First-principles data

Formula & Space group & Case & Functional & Result & experiment \\
\hline
tetragonal La$_{2}$FeAlO$_{6}$ (lanthanum iron aluminum oxide) & No. 123 & at 10 GPa & PBEsol & length of lattice vector a 3.724 Å; length of lattice vector c 7.491 Å; D$_{calc}$ 7.300 g/cm3; ⟨d$_{NN}$⟩ 2.012 Å; min. Al–1NN distance 1.849 Å; maximum first-shell bond length around aluminum 1.862 Å & - \\
Hf2S & P63/mmc & -0.75% biaxial strain in the (11-20) plane & PBE & length of lattice vector a 3.369 Å; length of lattice vector c 11.70 Å; D$_{calc}$ 11.15 g/cm3; ⟨d$_{NN}$⟩ 2.614 Å; min. Hf–1NN distance 2.614 Å; maximum first-shell bond length around hafnium 2.620 Å & unstrained Hf2S (P63/mmc): density = 11 g/cm³ (x-ray); unstrained Hf2S (anti-2Ha-NbS2 type, P63/mmc): a = 3.37, c = 11.79 Å \\
monoclinic HfCl$_{4}$ (hafnium(IV) chloride) & No. 13 & - & PBE+D3(BJ) & mean atomic volume 27.3 Å³ per atom & volume = 27.35 Å³/atom (diffraction) \\
orthorhombic GaAl$_{2}$NP$_{2}$ & No. 44 & - & LDA & hole conductivity effective mass (directional harmonic mean) 0.522 m₀ & - \\